DFT results

| Formula | Symmetry | Method | Remark | Result | expt. |
|---|---|---|---|---|---|
| LiBO2 | P2_1/c | r²SCAN | - | calculated minimum direct band gap 6.24 eV | optical gap = 7.56 eV (vacuum-UV transmission cutoff) |
| RbBe2F5 | P321 | HSE | - | calculated minimum direct band gap 9.53 eV | - |
| TlAsTe2 | R-3m | HSE06+D3 | - | calculated minimum direct band gap 0.52 eV; density 7.78 g/cm3; decomposition energy ΔEd (compound minus competing phases) 18 meV atom⁻¹ | - |
| Tl2SiSe3 | P-1 | HSE | - | calculated minimum direct band gap 2.20 eV | - |
| KCdP | Pnma | HSE06+D3 | - | calculated minimum direct band gap 1.30 eV; density 4.50 g/cm3 | - |
| TeOF2 | P4_1 | HSE | - | calculated minimum direct band gap 5.98 eV | - |
| AgAuCl4 | I-4 | HSE | - | calculated minimum direct band gap 2.00 eV | - |
| MgF2 | I41/amd | HSE | - | calculated minimum direct band gap 9.86 eV | MgF2 (P42/mnm): optical gap = 11.8 eV (single crystal) |
| NaBa2AgH6 | P4/mmm | r²SCAN | - | calculated minimum direct band gap 1.15 eV | - |
| Ac2O2(CN2) | P-3m1 | HSE | - | calculated minimum direct band gap 4.72 eV | - |
| ErSc3O6 | Ia-3 | HSE | 4f levels left out | calculated minimum direct band gap 5.51 eV | - |
| Ag2SnBr6 | Cm | HSE | - | calculated minimum direct band gap 1.76 eV | - |
| Cs2PbBi2Te5 | R-3m | HSE | - | calculated minimum direct band gap 1.35 eV | - |
| NaLi2TlCl6 | C2/m | r²SCAN+rVV10 | - | calculated minimum direct band gap 2.62 eV | - |
| FeGa2S4 | P-3m1 | r²SCAN | - | calculated minimum direct band gap 0.76 eV | - |
| CsCrSbO6 | Pmma | r²SCAN | - | calculated minimum direct band gap 2.28 eV | - |
| α-BBO (BaB2O4) | - | r²SCAN | - | calculated minimum direct band gap 5.15 eV | - |
| ordered K0.25Na1.75BeI4 | Pm | HSE | - | calculated minimum direct band gap 5.10 eV; calculated electronic band gap Eg with SOC included 4.74 eV | - |
| Ba2SrI6 | P-62m | HSE | - | calculated minimum direct band gap 3.70 eV | - |
| In2GeP2 | R3m | r²SCAN | - | calculated minimum direct band gap 0.41 eV | - |
| Ba2AlSbO6 | Fm-3m | HSE | - | calculated minimum direct band gap 3.27 eV | - |
| Sr2NiZrO6 | R-3 | HSE | - | calculated minimum direct band gap 2.29 eV | - |
| KAgSc2O4 | P-3m1 | HSE | - | calculated minimum direct band gap 4.38 eV | - |
| Ca5Sb2O2 | I4/mmm | HSE | - | calculated minimum direct band gap 1.14 eV; density 3.68 g/cm3; decomposition energy ΔEd (compound minus competing phases) 118 meV atom⁻¹ | - |
| Cs3LiAuI5 | Cm | r²SCAN+rVV10 | - | calculated minimum direct band gap 2.64 eV | - |
| RbB2F7 | C2 | HSE | - | calculated minimum direct band gap 10.74 eV | - |
| Cs2ZrSeCl4 | Immm | HSE | - | calculated minimum direct band gap 2.88 eV | - |
| K2O2 | C2/m | HSE | - | calculated minimum direct band gap 4.25 eV | - |
| Cs2NaSbF6 | R3m | HSE | - | calculated minimum direct band gap 4.78 eV | - |
| La2ZnO4 | I4/mmm | HSE | - | calculated minimum direct band gap 4.29 eV | - |
| In2SiF6 | P-3m1 | HSE | - | calculated minimum direct band gap 4.92 eV; calculated electronic band gap Eg with SOC included 4.69 eV | - |
| CaMgSn | P4/nmm | HSE | - | calculated minimum direct band gap 0.27 eV | - |